DFT results

Crystal  Space group  Case  Theory  Remark  Result  experiment
monoclinic InGaO3  C2/m  -  DFT (PBEsol)  -  mean electron mass 0.21 electron masses  -
tetragonal CuS (copper monosulfide)  P4_2/mmc  +1% uniaxial deformation along [110]  DFT (PBE)  -  mean transverse strain -0.471 %  -
tetragonal BaSr2Sn3O9  P4/mmm  under biaxial strain of -3% in the (001) plane  MACE-MPA-0 (machine-learned potential)  -  volume 13.5 Å³ per atom  -
orthorhombic ordered Sn0.5Ge0.5N  Ima2  under biaxial strain of -1% in the (001) plane  DFT (PBE)  -  hole mass (harmonic mean over directions) 0.627 m_e; energy relative to the unstrained cell 2.167 meV/atom; mean in-plane stress, positive in tension -2.305 GPa  -
SnSiGe2  Cm  +1% uniaxial strain along [100]  DFT (LDA)  -  longest distance from Sn to its first shell of neighbours 2.632 Å; mean transverse strain -0.198 %  -
LaH2F  P6/mmm  -1% uniaxial strain along [11-20]  DFT (PBEsol)  -  static permittivity 16.3  -
AuGaSSe  -  sheet, on the lattice of InGaSSe  DFT (PBEsol)  -  mean distance to the nearest neighbour 2.437 Å; height between the outermost atoms 4.648 Å; mean distance from the Au site to its 4 nearest neighbours 2.470 Å  -
W2MoO9  P-3m1  -1.6% uniaxial strain along [0001]  DFT (PBEsol)  -  mean transverse strain 0.601 %  -
hexagonal SiO2 (silicon dioxide)  P6_222  under biaxial strain of +1% in the (11-20) plane  DFT (r2SCAN)  -  volume 13.8 Å³ per atom  unstrained SiO2 (P6222): volume 13.23 Å³/atom (diffraction)
Ba3Ti2SnO9  P4/mmm  +0.8% biaxial strain in the (100) plane  DFT (PBE)  -  energy relative to the unstrained cell 1.394 meV/atom; mean in-plane stress, positive in tension 2.293 GPa  -
Nb3W3C2N4  Cm  -  optB88-vdW  -  density of states within about 0.4 eV of the Fermi level 0.176 states/eV per atom  -
trigonal Al2NP  P3m1  under biaxial strain of +1% in the (11-20) plane  DFT (PBE)  -  energy relative to the unstrained cell 1.829 meV/atom; mean in-plane stress, positive in tension 2.031 GPa  -
tetragonal ordered Hf0.25Zr0.75O2  P-42m  under biaxial strain of -3% in the (110) plane  DFT (PBEsol)  without LO-TO splitting  top optical phonon 728 cm⁻¹  -
trigonal In4GaAlN6  P3m1  -1% uniaxial deformation along [11-20]  PET-OMat-S (machine-learned potential)  -  energy relative to the unstrained cell 0.788 meV/atom; uniaxial stress, positive in tension -1.787 GPa  -
monoclinic Pt2Ru2GeSi3  Pm  under biaxial strain of +3% in the (001) plane  PET-OMAD-S (machine-learned potential)  -  volume 14.7 Å³ per atom  -
rhombohedral In4Ga3P5As2  R3m  -  PET-OMAD-S (machine-learned potential)  -  lowest optical phonon at the zone centre (negative if imaginary) 31.01 cm⁻¹  -